DFT results

Q: What does DFT (PBEsol) give for the Nb_Ta defect in Ag1 La1 O7 Ta2 (#119) (sublattice concentration 1/8)?
A: The lattice constant a is 3.880 Å, the lattice constant c is 21.18 Å, the mean distance from the doped site to its 6 nearest neighbours is 2.001 Å and the change in volume per atom is -0.027 %.

Task: estimate the DFT (PBEsol) result for Hf1 O8 Si2 Sn1 (#119).
Answer: lattice constant a 6.541 Å, lattice constant c 6.014 Å, density 6.213 g/cm³, mean distance to the nearest neighbour 1.713 Å and mean distance from Sn to its 8 nearest neighbours 2.190 Å

Q: What does DFT (PBEsol) give for SnSi5 (P3m1)?
A: The lattice constant a is 3.969 Å, the lattice constant c is 9.760 Å, the density is 3.232 g/cm³, the mean distance to the nearest neighbour is 2.384 Å and the shortest distance between two atoms other than H is 2.339 Å.

Q: What does DFT (PBE) give for Al2 Co1 Cu1 (#123)?
A: The lattice constant a is 2.887 Å and the lattice constant c is 5.996 Å.

Task: estimate the DFT (PBEsol) result for a free-standing 2D crystal of Bi4 Ge1 Se8 Sn1.
Answer: lattice constant a 4.077 Å, lattice constant b 7.065 Å, mean distance to the nearest neighbour 2.815 Å, height between the outermost atoms 10.59 Å and mean distance from Bi to its 6 nearest neighbours 2.948 Å

Task: estimate the r2SCAN+D3(BJ) result for the Bi_Te defect (site 3 of 5) in Mo2 Se3 Te5 W2 (#6) (sublattice concentration 1/10).
Answer: lattice constant a 6.153 Å, lattice constant b 3.407 Å, lattice constant c 13.70 Å, mean distance from the doped site to its 3 nearest neighbours 2.843 Å and change in volume per atom -0.442 %

Task: estimate the PBE+D3(BJ) result for As substituting for Te (site 3 of 3) in Ga4Te3S (P3m1) (8.33% As).
Answer: lattice constant a 3.974 Å, lattice constant c 16.02 Å, mean distance from the doped site to its 3 nearest neighbours 2.441 Å and change in volume per atom -1.543 %

Task: estimate the DFT-LDA result for the As_P defect (site 2 of 2) in B1 Cs1 O8 P2 Zn1 (#2) (sublattice concentration 1/4).
Answer: lattice constant a 7.511 Å, lattice constant b 7.662 Å, lattice constant c 7.910 Å, mean distance from the doped site to its 4 nearest neighbours 1.701 Å and change in volume per atom 1.917 %

Q: What does DFT (PBEsol) give for C3 Ge2 Si5 (#5)?
A: The lattice constant a is 10.57 Å, the lattice constant b is 4.815 Å, the lattice constant c is 7.535 Å and the β of the conventional cell is 133.9 °.

Q: What does DFT (PBE) give for CaCu5-type LaCu5?
A: The lattice constant a is 5.202 Å and the lattice constant c is 4.140 Å.
In experiments on it, a = 5.18, c = 4.13 Å (D2d).

Task: estimate the r2SCAN meta-GGA result for the Hg_Al defect in B1 aluminum arsenide (sublattice concentration 1/16).
Answer: lattice constant a 5.289 Å, mean distance from the doped site to its 6 nearest neighbours 2.758 Å and change in volume per atom 1.732 %

Task: estimate the DFT (PBEsol) result for the Ge_Ga defect (site 5 of 6) in As1 Ga6 P5 (#6) (doped with 16.7% germanium).
Answer: lattice constant a 6.705 Å, lattice constant b 3.926 Å, lattice constant c 9.434 Å, mean distance from the doped site to its 4 nearest neighbours 2.384 Å and change in volume per atom 0.946 %

Task: estimate the DFT (PBE) result for Al1 As3 Ga1 In1 (#156).
Answer: lattice constant a 4.163 Å, lattice constant c 10.22 Å, density 4.722 g/cm³, mean distance to the nearest neighbour 2.515 Å and shortest distance between two atoms 2.469 Å

Task: estimate the r2SCAN meta-GGA result for Mo1 N2 Ti1 (#156).
Answer: lattice constant a 2.870 Å and lattice constant c 11.07 Å

Task: estimate the DFT (PBEsol) result for the Ta_Ti defect in Ag2 Cd1 O4 Ti1 (#164) (sublattice concentration 1/4).
Answer: lattice constant a 3.126 Å, lattice constant c 12.81 Å, mean distance from the doped site to its 6 nearest neighbours 2.046 Å and change in volume per atom 1.075 %

Task: estimate the r2SCAN meta-GGA result for vanadium at the Cr position in lithium chromate (#63) (doped with 12.5% vanadium).
Answer: lattice constant a 5.683 Å, lattice constant b 8.453 Å, lattice constant c 6.242 Å, mean distance from the doped site to its 4 nearest neighbours 1.707 Å and change in volume per atom 0.503 %

Q: What does DFT (PBEsol) give for the Al_Sn defect in Mo1 Si1 Sn1 (#153) (doped with 16.7% aluminum)?
A: The lattice constant a is 4.896 Å, the lattice constant c is 6.900 Å, the mean distance from the doped site to its 10 nearest neighbours is 2.740 Å and the change in volume per atom is -2.137 %.

Q: What does PBE+D3(BJ) give for Pt1 S1 Se1 (#10)?
A: The lattice constant a is 4.804 Å, the lattice constant b is 3.662 Å, the lattice constant c is 6.361 Å and the β of the conventional cell is 90.71 °.

Q: What does DFT (PBEsol) give for the Mo_W defect in strontium nickel tungstate (#87) (sublattice concentration 1/4)?
A: The lattice constant a is 5.512 Å, the lattice constant c is 7.905 Å, the mean distance from the doped site to its 6 nearest neighbours is 1.918 Å and the change in volume per atom is -0.283 %.

Q: What does rev-vdW-DF2 give for α-titanium tribromide?
A: The lattice constant a is 6.324 Å and the lattice constant c is 18.57 Å.
As measured, it has a = 6.478, c = 18.632 Å (diffraction).

Task: estimate the PBE+D3(BJ) result for MoReS4 (Pm).
Answer: lattice constant a 5.464 Å, lattice constant b 3.114 Å, lattice constant c 6.271 Å, density 6.672 g/cm³, mean distance to the nearest neighbour 2.386 Å and β of the conventional cell 106.8 °

Q: What does r2SCAN meta-GGA give for Hf1 N2 Zr1 (#12)?
A: The lattice constant a is 10.67 Å, the lattice constant b is 3.219 Å, the lattice constant c is 5.596 Å and the β of the conventional cell is 100.1 °.

Q: What does r2SCAN meta-GGA give for the Ti_Sc defect in L12 scandium trialuminide (doped with 12.5% titanium)?
A: The lattice constant a is 4.069 Å, the mean distance from the doped site to its 12 nearest neighbours is 2.845 Å and the change in volume per atom is -1.285 %.

Q: What does DFT (PBEsol) give for As2 B1 Ga1 (#156)?
A: The lattice constant a is 3.662 Å, the lattice constant c is 6.173 Å, the density is 5.337 g/cm³, the mean distance to the nearest neighbour is 2.180 Å and the mean distance from As to its nearest neighbour is 2.147 Å.

Task: estimate the DFT (PBEsol) result for spinel Ni3O4.
Answer: lattice constant a 8.012 Å, density 6.200 g/cm³, mean distance to the nearest neighbour 1.891 Å and mean distance from Ni to its 4 nearest neighbours 1.909 Å

Task: estimate the r2SCAN meta-GGA result for Ga substituting for Cd in Li2AuCd (Fm-3m) (1 in 8).
Answer: lattice constant a 6.294 Å, mean distance from the doped site to its 8 nearest neighbours 2.664 Å and change in volume per atom -0.790 %

Task: estimate the DFT (PBE) result for a sheet of BiMoN3.
Answer: lattice constant a 3.996 Å and height between the outermost atoms 3.489 Å

Task: estimate the DFT (PBE) result for Al1 In1 N6 Sc4 (#65).
Answer: lattice constant a 4.493 Å, lattice constant b 13.45 Å and lattice constant c 4.487 Å

Task: estimate the DFT (PBE) result for the C_N defect (site 5 of 8) in Ge3 N8 Si3 (#6) (doped with 12.5% carbon).
Answer: lattice constant a 7.958 Å, lattice constant b 3.054 Å, lattice constant c 7.907 Å, mean distance from the doped site to its 3 nearest neighbours 1.836 Å and change in volume per atom 2.767 %

Task: estimate the DFT (PBE) result for the Ga_Pb defect in Ge2 Pb1 Si1 (#115) (doped with 25% gallium).
Answer: lattice constant a 4.130 Å, lattice constant c 6.082 Å, mean distance from the doped site to its 4 nearest neighbours 2.518 Å and change in volume per atom -4.080 %

Task: estimate the DFT (PBEsol) result for B2 Co2 Fe1 Ni1 (#8).
Answer: lattice constant a 6.931 Å, lattice constant b 4.176 Å and lattice constant c 4.937 Å

Q: What does DFT (PBEsol) give for InGaPAs (P3m1)?
A: The lattice constant a is 4.068 Å, the lattice constant c is 6.703 Å, the density is 5.020 g/cm³, the mean distance to the nearest neighbour is 2.430 Å and the shortest distance between two atoms is 2.361 Å.